Computed values

DFT-PBEsol run on ordered ScGa0.5Al0.5O3 (space group Cm, no. 8) finished: calculated lowest direct bandgap = 3.827 eV
GFN1-xTB (tight binding) run on RuCo3Si8 (space group Cmmm, no. 65), ε_biax = -0.75% in the (001) plane finished: volume per atom = 14.3 Å³/atom
DFT-PBE run on ordered Sn0.25Si0.75 (space group Fmm2, no. 42), ε_biax = +1.5% in the (010) plane finished: lowest zone-center optical phonon frequency (negative if imaginary) = 97.41 cm-1
DFT-PBE run on Sr3Ru2O7 (space group I4/mmm), +2% uniaxial strain along [100], other dimensions held finished: magnetic moment = 0.34 μB/atom
DFT-PBEsol run on ordered InSb0.75P0.25 (space group P-43m, no. 215) finished: lowest zone-center optical phonon frequency (negative if imaginary) = 42.82 cm-1
DFT-PBE run on ordered Na0.25K0.75H (space group Pmmm, no. 47) finished: lowest zone-center optical phonon frequency (negative if imaginary) = -144.9 cm-1
DFT (LDA) run on Li13Sn5 (space group P-3m1) finished: volume per atom = 16.9 Å³/atom; vs measured: volume = 18.20 Å³/atom (diffraction)
DFT-PBEsol run on indium monoselenide (space group I4/mcm, no. 140) finished: lowest zone-center optical phonon frequency (negative if imaginary) = -35.45 cm-1
DFT-PBE run on MoGeSi (space group P2_1/m, no. 11), +3% [100] uniaxial strain, lateral dimensions fixed finished: calculated energy band gap = 0.00 eV
DFT-PBEsol run on HfZr2NbO8 (space group P-4m2, no. 115), ε_biax = -1% in the (110) plane finished: calculated energy band gap = 0.00 eV
DFT (r2SCAN) run on VPtNi (space group Pmmm) finished: density of states N(E) averaged over approximately EF ± 0.2 eV = 0.758 states/eV per atom
DFT-PBEsol run on Al5BN6 (space group R3), +2.4% uniaxial strain along [0001], other dimensions held finished: strain energy Es = 6.265 meV per atom, σ_uniaxial (tensile > 0) = 8.875 GPa
GFN1-xTB (tight binding) run on Sn2Ge5Si5 (space group P3m1, no. 156) finished: volume per atom = 24.5 Å³/atom
DFT-PBE run on Mn3InC (space group Pm-3m, no. 221), lattice parameters set to Ti3InC values finished: magnetic moment = 1.97 μB/atom
DFT-PBE run on Nb2CN (space group P4/mmm, no. 123) finished: ΔHf = -0.82 eV per atom
bond-order (force field) run on Cd3SeTe2 (space group P3m1, no. 156), ε_[0001] = -1.2%, uniaxial finished: lowest zone-center optical phonon frequency (negative if imaginary) = 42.04 cm-1
SevenNet-0 (machine-learned potential) run on Co2AgAl3 (space group Cm, no. 8) finished: G_Hill = 45.62 GPa, Hill-averaged Young's modulus = 123.1 GPa, Hill-averaged Poisson ratio = 0.349, speed of sound (longitudinal, polycrystalline) = 5.624 km s⁻¹, speed of sound (shear waves, polycrystal) = 2.706 km s⁻¹, Debye temperature from elastic wave velocities = 379.2 K
CHGNet 0.3.0 (machine-learned potential) run on ordered Sc0.5Al0.5N (space group C2/m, no. 12), ε_biax = +1.6% in the (010) plane finished: strain energy Es = 5.857 meV per atom, average in-plane normal stress (+ tensile, − compressive) = 5.723 GPa
SCAN run on cobalt digermanide (space group P-3m1, no. 164) finished: magnetic moment = 0.30 μB/atom
PBE+D3(BJ) run on InGa2N3 (space group P3m1, no. 156) finished: calculated lowest direct bandgap = 0.479 eV
DFT-PBE run on ZnSiH6 (space group Imma, no. 74), lattice parameters set to ZnGeH6 values finished: avg. NN distance rNN = 1.635 Å, avg. NN distance at the Si site (6 neighbors) = 1.638 Å
DFT-PBE run on FeMnSSe (space group R3m) (remark: doubtful) finished: density of states N(E) averaged over approximately EF ± 0.2 eV = 0.451 states/eV per atom, spin polarization near the Fermi level = 54.30 %
DFT-PBEsol run on YScGa4N6 (space group Cm, no. 8), ε_biax = -0.8% in the (100) plane finished: volume per atom = 12.6 Å³/atom
GFN1-xTB (tight binding) run on gallium arsenide (space group P6_3/mmc, no. 194) finished: Debye temperature from elastic wave velocities = 199.2 K; vs measured: GaAs (cubic, F-43m): Debye temperature = 344 K
PET-OMat-S (machine-learned potential) run on ordered Ba0.5Ca0.5Si2 (space group P-3m1, no. 164) (remark: without LO-TO splitting) finished: highest optical phonon frequency at Γ = 414 cm-1
DFT-PBE run on Ga3P2As (space group Imm2, no. 44), ε_[001] = +1.2%, uniaxial finished: electron effective mass m* = 0.07 mₑ
DFT-PBE run on ordered ZnSe0.5Te0.5 (space group R3m, no. 160) finished: calculated lowest direct bandgap = 0.477 eV; vs measured: ZnSe0.5Te0.5 (alloy, F-43m): band gap = 2.12 eV
PET-OMat-S (machine-learned potential) run on Na4SrSe2I2 (space group P4/mmm, no. 123) finished: ΔHf = -1.29 eV per atom
HSE06@PBE run on ordered MoTe1.5S0.5, atomically thin sheet, in-plane εxx = εyy = +2.4% (remark: doubtful) finished: ionisation energy = 4.89 eV
PBE+D3(BJ) run on MoReS4 (space group Pmma, no. 51), ε_[010] = -1.5%, uniaxial finished: volume per atom = 16.9 Å³/atom
SevenNet-l3i5 (machine-learned potential) run on aluminum sulfide (space group R-3c, no. 167) (remark: without LO-TO splitting) finished: highest optical phonon frequency at Γ = 408 cm-1
DFT-PBE run on Pb4Ta2O9 (space group P-3m1) finished: calculated energy band gap = 2.34 eV